First-principles data

crystal; space group; system; functional; remark; result; measured
LaBe2H7 (lanthanum beryllium hydride); P21; -; PBEsol; -; calculated band gap 3.27 eV; -
FrTlLu2Se4; R-3m; -; HSEsol; -; net moment 0.00 μB per atom; -
HfPdGa; P-62c; -; r2SCAN; -; volume 17.0 Å³ per atom; volume = 16.99 Å³/atom (293 K, diffraction)
Fe2Ni5Si (iron nickel silicide); P4/mmm; -; r2SCAN; -; "largest atomic moment 3.05 μB; magnetisation 1.07 T; size of the spin polarisation at Fermi level 50 %; lead of parallel spins over the best other order 8 meV per magnetic atom"; -
MgCoRh2; Fm-3m; -; r2SCAN; -; volume 13.8 Å³ per atom; -
FeTi3N3; P4/mmm; double counting: following, kelvin: 600; PBEsol+DMFT at 600 K, paramagnetic; -; paramagnet's gap by DMFT 0.0 eV; -
CsHoSe2 (cesium holmium selenide); P63/mmc; -; PBE; -; energy of formation -1.73 eV per atom; -
Rb2Li11Se6 (rubidium lithium selenide); R3m; -; r2SCAN; -; calculated band gap 0.00 eV; -
La-Pd-Al compound LaPd2Al3; P6/mmm; -; PBEsol; -; energy of formation -0.84 eV per atom; -
Tb2TeO6; P312; -; r2SCAN; 4f moments left out; net moment 0.00 μB per atom; -
Ba-Pt compound Ba3Pt; R-3; -; HSE06; -; calculated band gap 0.00 eV; -
HgZn2Cl6 (mercury zinc chloride); C2/m; -; r²SCAN+rVV10; -; "density 4.21 g/cm³; energy above competing phases 51 meV/atom"; -
Tl2CdGeSe4; I-42m; -; HSE06 under pressure (with r²SCAN's cells and pressures); -; "HSE06 gap's slope with the logarithm of the volume 3.13 eV; least direct HSE06 gap's slope with the logarithm of the volume 3.13 eV; size of the slope of the HSE06 band gap with the logarithm of the volume 3.13 eV"; -
MnPdF6 (manganese palladium fluoride); P312; -; r²SCAN+U; -; energy of formation -2.05 eV per atom; -
NbAl2; Cmcm; -; r2SCAN; -; volume 16.3 Å³ per atom; -
Na2FeSe2 (sodium iron selenide); Ibam; transition: Néel; r²SCAN linear response, mean field; -; mean-field Néel temperature by linear response 671 K; -
lead(II) iodate; Aea2; -; PBE; -; net moment 0.00 μB per atom; -
FrLaS2 (francium lanthanum sulfide); R3m; -; HSE06; -; calculated band gap 3.48 eV; -
ZrBr2; P-1; -; r²SCAN+rVV10; -; "density 5.04 g/cm³; energy above competing phases 60 meV/atom; cohesive energy 4.44 eV/atom"; ZrBr2 (phase not stated): density = 5 g/cm³
Li2Si2Se5; P21; -; r²SCAN+rVV10; -; volume 23.3 Å³ per atom; -
Ta-Rh-Ir-Sn compound Ta3Rh2IrSn3; Imm2; temperature: 300, doping: 20; r2SCAN; -; "complexity factor with 10²⁰ electrons per cm³ at 300 K 2.9; ratio of the best axis's peak power factor with electrons at 300 K to the worst axis's at that doping 1.0; complexity factor with 10²⁰ holes per cm³ at 300 K 8.9; ratio of the best axis's peak power factor with holes at 300 K to the worst axis's at that doping 1.7"; -
TiFeB4 (titanium iron boride); P6/mmm; -; r2SCAN; -; "density 5.09 g/cm³; energy above competing phases 88 meV/atom; cohesive energy 6.24 eV/atom; states at Fermi level 0.23 per eV per atom"; -
AuTeCl; P-3; -; HSE06; -; calculated band gap 1.33 eV; -
Li2SiTeO6; R3; -; r²SCAN+rVV10; -; volume 9.7 Å³ per atom; -
niobium(IV) bromide; C2/m; -; optB86b-vdW; -; energy of formation -0.92 eV per atom; -
B2 MnNi; Pm-3m; transition: Curie; r²SCAN linear response; -; "mean-field Curie temperature by linear response 1154 K; Curie-Weiss temperature by linear response 1154 K; magnon bandwidth by linear response 151 meV; spin-wave stiffness by linear response 382 meV Å²"; -
nickel(III) fluoride; C2/m; -; r²SCAN+U; -; "density 3.18 g/cm³; energy above competing phases 27 meV/atom"; -
KBa2Al3Si3 (potassium barium aluminum silicide); P-62m; -; r2SCAN; -; energy of formation -0.33 eV per atom; -
Sr2MnTaO6 (strontium manganese tantalum oxide); I4/m; -; PBE; -; volume 12.8 Å³ per atom; -
Y3Pt6Al5; Immm; -; r2SCAN; -; net moment 0.00 μB per atom; -
thortveitite-type manganese(II) pyroarsenate; -; -; r2SCAN; -; energy of formation -1.64 eV per atom; -
Gd-Pt compound GdPt5; F-43m; -; PBE; -; energy of formation -0.61 eV per atom; -